First-principles data

[HSE12] vanadium gold arsenide VAu5As (P4/mmm) (remark: not the ground state; doubtful: the cell isn't fully relaxed): DOS near EF (about ±0.2 eV) = 0.401 states/eV per atom, electron spin polarization in an energy window around EF = 30.41 %, maximum atom-resolved spin moment = 2.971 μ_B
[r2SCAN+SOC] Rh-Ni-Cu-Al compound RhNi2Cu2Al5 (P4mm), +0.5% biaxial strain in the (001) plane: DOS near EF (about ±0.2 eV) = 0.342 states/eV per atom, average of the two in-plane principal stresses (tension taken as positive) = 0.865 GPa
[LAK] molybdenum tungsten sulfide MoWS6 (P4mm): DOS near EF (about ±0.2 eV) = 0.207 states/eV per atom
[optB88-vdW+U] Ca-Cu-Al compound CaCu2Al (R-3m): DOS near EF (about ±0.2 eV) = 0.463 states/eV per atom, mean Fermi speed = 7.116 10⁵ m/s
[mBEEF] Ca-Fe-Sn compound CaFeSn2 (Cmcm): DOS near EF (about ±0.2 eV) = 0.563 states/eV per atom, maximum atom-resolved spin moment = 2.319 μ_B
[optB86b-vdW+SOC] V3S5Se (P3m1): DOS near EF (about ±0.2 eV) = 0.551 states/eV per atom, maximum atom-resolved spin moment = 0.744 μ_B, maximum absolute local orbital moment = 0.011 μ_B
[HSE] V-Re compound VRe7 (P4/mmm): DOS near EF (about ±0.2 eV) = 0.573 states/eV per atom, Voigt–Reuss–Hill shear modulus = 175.8 GPa, polycrystalline Young's modulus (Hill) = 456.9 GPa, C11 = 625.8 GPa, C12 = 225.7 GPa, C13 = 295.9 GPa
[DFT-LDA] Y-Ni-Zn-Al compound Y3NiZn2Al3 (P-62m), +2% uniaxial strain along [0001]: DOS near EF (about ±0.2 eV) = 0.740 states/eV per atom
[HSE] Ir-Ni-Cu-Al compound Ir2NiCu2Al5 (Cm), +1.5% biaxial strain in the (010) plane: DOS near EF (about ±0.2 eV) = 0.292 states/eV per atom
[GGA-PBEsol] Co-Pt-Cu compound Co3Pt2Cu (C2/m), -2.25% biaxial strain in the (001) plane: DOS near EF (about ±0.2 eV) = 0.839 states/eV per atom, electron spin polarization in an energy window around EF = -59.96 %, maximum atom-resolved spin moment = 1.770 μ_B, energy difference ΔE with respect to the unstrained lattice = 15.40 meV per atom, average of the two in-plane principal stresses (tension taken as positive) = -8.878 GPa
[mBEEF] tungsten ruthenium cobalt silicide WRu3CoSi5 (P4mm), -2.4% biaxial strain in the (001) plane: DOS near EF (about ±0.2 eV) = 0.439 states/eV per atom
[v2-sregTM] PbHgSTe (I-4m2): DOS near EF (about ±0.2 eV) = 0.270 states/eV per atom
[r2SCAN+SOC] A15 triniobium aluminide (Pm-3n): DOS near EF (about ±0.2 eV) = 1.488 states/eV per atom
[GGA-PBEsol] Ta-Cr-Mo compound Ta5Cr4Mo (P4/mmm), on the lattice of Ta5W4Mo: DOS near EF (about ±0.2 eV) = 1.109 states/eV per atom
[r²SCAN] RuNb3CrN5 (Imm2): DOS near EF (about ±0.2 eV) = 0.383 states/eV per atom, electron spin polarization in an energy window around EF = 20.44 %, maximum atom-resolved spin moment = 2.949 μ_B
[r2SCAN+rVV10] Pb2SiC (R3m), at 0.5 GPa: DOS near EF (about ±0.2 eV) = 0.286 states/eV per atom
[r²SCAN] zirconium palladium nickel silicide ZrPd2NiSi4 (Pm), +0.75% biaxial strain in the (100) plane: DOS near EF (about ±0.2 eV) = 0.359 states/eV per atom, energy difference ΔE with respect to the unstrained lattice = 0.967 meV per atom, average of the two in-plane principal stresses (tension taken as positive) = 1.394 GPa
[TASK] Sn3Si6C (Imm2): DOS near EF (about ±0.2 eV) = 0.120 states/eV per atom
[r²SCAN] Ti-Cu-Al compound TiCu2Al (P63/mmc), +0.75% biaxial strain in the (0001) plane: DOS near EF (about ±0.2 eV) = 0.397 states/eV per atom, energy difference ΔE with respect to the unstrained lattice = 1.299 meV per atom, average of the two in-plane principal stresses (tension taken as positive) = 2.376 GPa
[TPSS] Ni-Mn-Ga compound Ni2MnGa (I4/mmm): DOS near EF (about ±0.2 eV) = 0.420 states/eV per atom, mean Fermi speed = 4.972 10⁵ m/s, electron spin polarization in an energy window around EF = 8.81 %, maximum atom-resolved spin moment = 3.267 μ_B; vs expt.: Ni2MnGa (L2_1, Fm-3m): ordered moment = 2.74 μB (for Mn, extrapolated to 0 K by fit, polarised neutron scattering)
[MS2] Hf-Ta-Bi compound Hf2Ta3Bi4 (Cm): DOS near EF (about ±0.2 eV) = 0.615 states/eV per atom
[EV93] TiWIrCu (Pm), on the lattice of TiWNiCu: DOS near EF (about ±0.2 eV) = 0.636 states/eV per atom
[GGA-PBEsol] Na-Ni-In compound NaNi2In2 (C2/m): DOS near EF (about ±0.2 eV) = 0.573 states/eV per atom, Voigt–Reuss–Hill shear modulus = 21.86 GPa, polycrystalline Young's modulus (Hill) = 58.45 GPa, Poisson's ratio from the Hill-averaged bulk and shear moduli = 0.337, isotropic aggregate VP = 3.756 km/s, transverse acoustic velocity vT in polycrystalline form = 1.862 km/s
[HISS] Er-Zr-Co compound ErZrCo2 (Fm-3m), +3% biaxial strain in the (110) plane, other dimensions held: DOS near EF (about ±0.2 eV) = 0.384 states/eV per atom, electron spin polarization in an energy window around EF = 31.64 %, maximum atom-resolved spin moment = 2.729 μ_B
[GGA-PBEsol] B20-type manganese monogermanide, +1.5% uniaxial strain along [001]: DOS near EF (about ±0.2 eV) = 0.653 states/eV per atom, electron spin polarization in an energy window around EF = 8.53 %, maximum atom-resolved spin moment = 2.011 μ_B, energy difference ΔE with respect to the unstrained lattice = 1.934 meV per atom, uniaxial stress (+ tensile, − compressive) = 3.438 GPa; vs expt.: unstrained MnGe (B20 cubic, P213): ordered moment = 1.83 μB (for Mn, 10 K, neutron powder diffraction)
[GGA-PBEsol] Y4Pt3Ga (Pmm2), +1% biaxial strain in the (001) plane: DOS near EF (about ±0.2 eV) = 0.653 states/eV per atom, energy difference ΔE with respect to the unstrained lattice = 1.607 meV per atom, average of the two in-plane principal stresses (tension taken as positive) = 1.259 GPa
[SG4] Rb2N2F (C2/m), +3.6% shear strain between [001] and [010]: DOS near EF (about ±0.2 eV) = 0.497 states/eV per atom
[DFT-LDA] tantalum cobalt boride Ta2Co6B (Fm-3m), spins ferromagnetic: DOS near EF (about ±0.2 eV) = 0.759 states/eV per atom
[GGA-PBEsol] Sc4SSe5 (C2/m), +2.4% uniaxial strain along [100]: DOS near EF (about ±0.2 eV) = 0.162 states/eV per atom, energy difference ΔE with respect to the unstrained lattice = 3.739 meV per atom, uniaxial stress (+ tensile, − compressive) = 2.254 GPa
[HSEsol] V2MoGe2 (P4/mbm), +2% biaxial strain in the (110) plane, other dimensions held: DOS near EF (about ±0.2 eV) = 0.542 states/eV per atom, energy difference ΔE with respect to the unstrained lattice = 16.05 meV per atom, average of the two in-plane principal stresses (tension taken as positive) = 8.788 GPa
[r²SCAN] Ru-Co-Au compound Ru6CoAu (Pm-3): DOS near EF (about ±0.2 eV) = 1.253 states/eV per atom, electron spin polarization in an energy window around EF = 6.52 %, maximum atom-resolved spin moment = 1.947 μ_B
[HSE] Mg-Y-Co compound Mg3Y4Co2 (P2/m): DOS near EF (about ±0.2 eV) = 0.560 states/eV per atom